Computed values

Within DD-RSH-CAM, coesite (silica) (C2/c) is found to have a calculated bandgap difference (lowest direct − fundamental, DD-RSH-CAM) of 0.20 eV. tetragonal lithium metaborate was studied in HSE, where its calculated minimum direct band gap equals 9.30 eV, its mass density equals 2.91 g/cc and its energy above the lowest-energy combination of other phases equals -19 meV per atom. Experiment gives LiBO2 (P21/c) an optical gap of 7.56 eV (vacuum-UV transmission cutoff) and a density of 2.18 g/cm³.